Computed values

Experiment gives GaSe (P63/mmc) a volume of 24.24 Å³/atom (diffraction). At the HSE06+D3 level, γ-gallium selenide shows a V/N of 24.9 Å³/atom. According to PET-OMAD-S+D3(BJ) (machine-learned potential), Mg2CdS2Te [Cmc21] (+1.5% biaxial strain in the (001) plane) has an E_strain of 2.839 meV atom⁻¹ and a direction-averaged in-plane stress σip (positive for tension) of 1.165 GPa. According to vdW-DF2, KAg2PCl6 [R3] (+1% biaxial strain in the (0001) plane) has an electron band mass of 0.84 m₀. According to SevenNet-l3i5 (machine-learned potential), rhombohedral Mn3Si2 [R-3m] has an isotropic shear modulus μ (Hill approximation) of 33.43 GPa, a Young's modulus (Voigt–Reuss–Hill average) of 94.23 GPa, an elastic modulus C11 of 216.0 GPa, an elastic modulus C12 of 181.0 GPa, an elastic modulus C13 of 119.5 GPa and an elastic modulus C33 of 289.5 GPa. Experimentally, NbCl5 (monoclinic, C2/m) has a formation enthalpy of -797.5 kJ/mol (298 K). According to LDA, NbCl5 [P63/mmc] has an enthalpy of formation of -1.40 eV/atom. At the r2SCAN level, monoclinic gallium diiodide [Cm] shows a hole effective mass (harmonic mean over directions) of 1.050 m₀. At the PBEsol+DMFT level, tetragonal Mn4Co5 [I4/mmm] (under uniaxial strain of +1.2% in the [100] direction) shows a largest local d moment surviving at long times in the paramagnet of 3.433 Bohr magnetons and a max. d-shell μ_inst of 3.618 Bohr magnetons. According to SevenNet-l3i5 (machine-learned potential), tetragonal SiGeS4 [I-4] has a V/N of 24.3 Å³/atom. At the rVV10 level, monoclinic methylammonium hexafluorosilicate [C2/c] (pressure: 3 GPa) shows a V/N of 7.6 Å³/atom. At the r2SCAN level, tetragonal BaPt3B [P4mm] shows an electronic density of states near the Fermi level (within about 0.2 eV) of 0.428 states/eV per atom, an isotropic shear modulus μ (Hill approximation) of 44.26 GPa, a Young's modulus (Voigt–Reuss–Hill average) of 120.1 GPa, an elastic modulus C11 of 181.1 GPa, an elastic modulus C12 of 132.6 GPa and an elastic modulus C13 of 109.3 GPa. At the r2SCAN level, TaNiPt [C2/m] (+2% biaxial strain in the (001) plane) shows a largest Ta–ligand distance in the first coordination shell of 2.886 angstrom and an out-of-plane strain ε⊥ for the (001) orientation of -1.713 %. According to PBEsol, Mg3STe2 [Imm2] has a hole effective mass (harmonic mean over directions) of 0.684 m₀. At the WC level, monoclinic CaIn2I4 [C2/m] (remark: doubtful: it includes the strain energy of another functional's geometry) shows an enthalpy of formation of -1.09 eV/atom. According to PBEsol, trigonal HgZn5Te6 [P3m1] has an enthalpy of formation of -0.34 eV/atom. At the mBJ level, orthorhombic LaAuO2 [Pnnm] (remark: doubtful) shows a hole effective mass (harmonic mean over directions) of 1.274 m₀. Experimentally, Ni3In (γ, D0_19, P63/mmc) has a = 5.332, c = 4.234 Å. According to PBEsol, Ni3Sn-type Ni3In (spin-polarized, FM) has a cell length a of 5.267 angstrom, a lattice parameter c of 4.165 angstrom, a crystal density of 9.656 g/cm³ and a mean NN distance of 2.513 angstrom. According to N12, Pb3Hg3SeTe5 [Cm] has a hole effective mass (harmonic mean over directions) of 0.484 m₀. At the PBEsol level, rhombohedral titanium(III) sulfide [R-3c] shows a V/N of 17.2 Å³/atom. According to MS-PBEl, LiPtPd2 [P4/mmm] has an electronic density of states near the Fermi level (within about 0.2 eV) of 0.731 states/eV per atom and an average band velocity magnitude at EF of 4.121 10⁵ m/s. In the lab, Se (hexagonal, P3121) at ambient pressure shows a band gap of 1.77 eV. According to TM, triclinic selenium [P-1] (pressure: 1 GPa) has a computed bandgap of 0.95 eV. When BaBiO3 (C2/m) is measured, the volume is 16.35 Å³/atom (diffraction). At the PBEsol level, monoclinic barium bismuthate [C2/m] shows a V/N of 16.4 Å³/atom. According to HSE06, Sc8AsP3Sb4 [I4/mmm] has a computed bandgap of 0.00 eV. At the r2SCAN level, tetragonal Mg2SnSiN4 [I-42m] shows an onset energy of strong light absorption (abs. coeff. 10/μm) of 3.865 eV, a reflectance at 589 nm of 16.28 %, a refractive index n (λ = 589 nm) of 2.353, an extinction coefficient k at 589 nm of 0.000, a refractive index n (λ = 193 nm) of 2.302 and an extinction coefficient k at 193 nm of 1.039. At the HSE06 level, Cu2ZnTiS4 [I-4] shows a crystal density of 3.976 g/cm³, a mean NN distance of 2.300 angstrom, a cell length a of 5.371 angstrom, a lattice parameter c of 10.67 angstrom and a ⟨dNN⟩ (Ti site, 4-fold coordination) of 2.279 angstrom. At the HSE06 level, trigonal SnGe5Se5Te [P3m1] shows a computed smallest direct gap of 0.791 eV. According to TASK, WC-type NbN [P-6m2] (+4.5% shear strain between [0001] and [11-20]) has an electronic density of states near the Fermi level (within about 0.2 eV) of 0.080 states/eV per atom. In experiments on ZrTe2 (P-3m1), the formation enthalpy is -294.1 kJ/mol, or -1.016 eV/atom (powder, 298.15 K, fluorine combustion calorimetry). According to rev-vdW-DF2, ZrTe2 [R-3m] has an enthalpy of formation of -0.88 eV/atom. At the PBEsol level, trigonal Fe2Co9Pd [P3m1] (under uniaxial strain of +2% in the [0001] direction) shows an electronic density of states near the Fermi level (within about 0.4 eV) of 1.057 states/eV per atom, a spin polarisation near the Fermi level of -47.01 %, a highest spin magnetic moment among all atomic sites of 2.570 Bohr magnetons, an E_strain of 4.246 meV atom⁻¹ and an applied uniaxial stress (σ > 0 for tension) of 6.263 GPa. Experimentally, Sn (I41/amd) has a volume of 27.05 Å³/atom (diffraction). At the r2SCAN level, orthorhombic tin [Cmcm] (remark: doubtful: it relaxed to a cell whose proportions differ from the given one's by over 8%) shows a V/N of 28.4 Å³/atom. At the MS-B86bl level, Au4B [R-3m] (-1.6% biaxial strain in the (0001) plane) shows an electronic density of states near the Fermi level (within about 0.2 eV) of 0.338 states/eV per atom. According to AFQMC, orthorhombic CFN [Imm2] has an E_coh of 4.473 eV/atom. At the PBEsol level, hexagonal MgZr8 [P6/mmm] shows a lowest zone-centre optic mode frequency (negative when imaginary) of 73.75 1/cm.